Computed values

Ba$_{3}$Ta$_{2}$O$_{8}$ [R-3m]
functional: DFT-HSE06
calculated bandgap: 6.09 eV

Pt$_{2}$Pd$_{2}$Ag [C2/m]
functional: r²SCAN+SOC
calculated bandgap: 0.00 eV

SrCaMgS$_{3}$ [C2/c]
functional: CAM-B3LYP
frequency of the lowest Γ-point optical mode (negative values denote imaginary frequencies): -121.6 cm-1

TaRu$_{2}$Al$_{3}$ [P4mm]
functional: DFT (LDA)
remark: doubtful: it includes the strain energy of another functional's geometry
formation energy from the elements: -0.53 eV per atom

In2S3 [C2/m], +3% biaxial strain in the (001) plane, other dimensions held
functional: DFT-HSE06
calculated bandgap: 1.83 eV
experimental value: unstrained In2S3 (I41/amd): band gap 2.12 eV (powder, optical characterisation)

Zr$_{4}$RuAlC$_{2}$ [P-6m2]
functional: r²SCAN+SOC
electronic density of states near the Fermi level (within about 0.2 eV): 0.594 states/eV per atom

Cu2CdSiS4 [Pc]
functional: r²SCAN+rVV10
formation energy from the elements: -0.68 eV per atom

infinite-layer SrCuO$_{2}$, ε_[110] = +2.4%, uniaxial
functional: DFT-PBEsol
electron-phonon interaction constant lambda: 0.155
average distance an electron travels between collisions at 300 K: 18.33 nm

cadmium orthogermanate (Cd$_{2}$GeO$_{4}$) [C2/m]
functional: DFT-r2SCAN
remark: without LO-TO splitting
maximum zone-center phonon frequency (no LO-TO splitting): 696 cm-1

MgGePAs [I2$_{1}$2$_{1}$2$_{1}$]
functional: DFT-PBEsol
remark: doubtful
average high-frequency dielectric constant: 10.87
polarization-averaged long-wavelength refractive index: 3.296

barium hafnium sulfide (BaHfS$_{3}$) [R-3c]
functional: vdW-DF-C09
formation energy from the elements: -2.19 eV per atom

Ga$_{4}$As$_{2}$BiP [I-4]
functional: DFT-r2SCAN
volume: 24.1 Å3/atom

Al3InNP3 [Cm]
functional: DFT-PBEsol
formation energy from the elements: -0.52 eV per atom

SnIn$_{4}$Te$_{7}$ [P-3m1]
functional: r²SCAN+rVV10
frequency of the lowest Γ-point optical mode (negative values denote imaginary frequencies): -44.75 cm-1

MgLuScIn [F-43m]
functional: SG4
formation energy from the elements: -0.30 eV per atom

InGaN2 [P-4m2]
functional: PET-OMAD-S (machine-learned potential)
volume: 13.3 Å3/atom

MgPbC$_{4}$N$_{4}$S$_{4}$ [I-4], keeping the MgHgC$_{4}$N$_{4}$S$_{4}$ lattice
functional: evGW@r²SCAN
calculated bandgap: 4.76 eV

CoAu2CuSn2 [Immm]
functional: DFT-PBEsol
remark: not the ground state
total magnetic moment per atom: 0.15 μ_B/atom

Sr$_{2}$TiPbO$_{6}$ [C2/m]
functional: MACE-MPA-0 (machine-learned potential)
volume: 13.7 Å3/atom

AgTaCl$_{6}$ [R-3], at p = 1.5 GPa
functional: PET-OMAD-S (machine-learned potential)
volume: 22.7 Å3/atom

In$_{2}$AlP$_{3}$ [Cmc2$_{1}$]
functional: DFT-HSE06
calculated min. direct gap: 2.256 eV

ordered Ga$_{0.8}$Al$_{0.2}$Sb$_{0.2}$As$_{0.8}$ [R3m]
functional: DFT-HSE06
volume: 24.1 Å3/atom

GaAlSSe$_{2}$ [Cc], (001) in-plane biaxial strain of -1.5%
functional: DFT-HSE06
distance from Al to its farthest first-shell neighbor: 2.430 angstrom
lattice strain Δd/d$_{0}$ of the (001) planes: 0.392 %

ordered W$_{0.25}$Mo$_{0.75}$C [P-6m2]
functional: AM05
electronic density of states near the Fermi level (within about 0.2 eV): 0.208 states/eV per atom

dicesium hexachloroplutonate (Cs$_{2}$PuCl$_{6}$) [P-3m1], (11-20) in-plane biaxial strain of +2.4%
functional: SCAN+rVV10
maximum site-projected spin moment: 4.254 μB

Pb3SnS4 [R-3m], +2.4% biaxial strain in the (0001) plane
functional: BEEF-vdW
volume: 27.9 Å3/atom

VFeCoZn [F-43m]
functional: SevenNet-l3i5 (machine-learned potential)
bulk modulus B: 238 GPa

NaCP [Cc]
functional: DFT-PBEsol
bulk modulus B: 8 GPa

ZrVW2 [P4/mmm]
functional: DFT-r2SCAN
basal-plane ρλ: 4.980 10⁻¹⁶ Ω m²
c-axis resistivity scaling figure of merit (ρ$_{0λ}$): 9.676 10⁻¹⁶ Ω m²

CaZn4Se4Te [Imm2], +1.5% shear strain between [100] and [010]
functional: AM05
calculated bandgap: 1.05 eV

AgCuSc2Se4 [I-42m]
functional: DFT-r2SCAN
volume: 25.8 Å3/atom

ordered BeTe$_{0.75}$Se$_{0.25}$ [Amm2], (010) biaxial strain, ε$_{∥}$ = +3%, ε$_{⊥}$ = 0
functional: DFT-PBEsol
frequency of the lowest Γ-point optical mode (negative values denote imaginary frequencies): 34.57 cm-1